DFT results

InCu₃O₂ [R-3m, #166], (0001) slab, t_film = 13.1 Å | PBE+U | electron affinity (EA) 3.69 eV
rock-salt lead telluride [Fm-3m, #225], (110) slab, t_film = 11.5 Å | PBEsol | electron affinity (EA) 4.32 eV [measured: PbTe (Fm-3m): electron affinity 4.6 eV (photoemission)]
stishovite (silica) [P4₂/mnm, #136], (001) slab, t_film = 9.4 Å | r2SCAN | electron affinity (EA) 3.70 eV [measured: SiO2 (amorphous): electron affinity 0.9 eV (298 K)]
Sb₄SeS₅, 2D form | r2SCAN (remark: doubtful) | electron affinity (EA) 4.54 eV
B1 rubidium chloride, (001) slab, t_film = 13.4 Å | LDA | electron affinity (EA) 1.71 eV [measured: RbCl (Fm-3m): electron affinity 0.5 eV (film, photoelectric yield with synchrotron radiation)]
CdSe, (110) film, about 9 Å thick | PW91 | electron affinity (EA) 4.20 eV
AlBP₂ [Cm, #8], (010) slab, t_film = 6.6 Å | PBE | electron affinity (EA) 4.23 eV
zinc-blende SiGe [F-43m], (110) surface, 9.9 Å film, hydrogen-capped | r2SCAN | electron affinity (EA) 3.35 eV
antimony triselenide [Pnma, #62], 2D form, 1 ML | LDA | electron affinity (EA) 4.70 eV [measured: Sb2Se3 (Pnma): electron affinity 4.15 eV]
GaAlN₂ [P3m1, #156], (11-20) slab, t_film = 4.7 Å | HSE06@PBE | electron affinity (EA) 3.47 eV
Sn₃ZnO₄ [I4mm, #107], 2D form, 1 ML | PBEsol+D3 (remark: doubtful) | electron affinity (EA) 2.51 eV
PbSi5C6 [P31m], (10-10) surface, 14.4 Å film | PBE | electron affinity (EA) 4.30 eV
CdInAlO₄ [R3m, #160], (11-20) slab, t_film = 5.0 Å | PBEsol | electron affinity (EA) 4.67 eV
3R-molybdenum disulphide, 2D form, 4 monolayers | HSE06@PBE (remark: doubtful) | electron affinity (EA) 4.08 eV [measured: MoS2 (P63/mmc): electron affinity 4 eV]
4H-cadmium iodide [P6₃mc, #186], 2D form, 3 monolayers | HSE06@PBE | electron affinity (EA) 3.71 eV
AuAlAsBr [Cc], (010) surface, 22.8 Å film | PBEsol | electron affinity (EA) 3.62 eV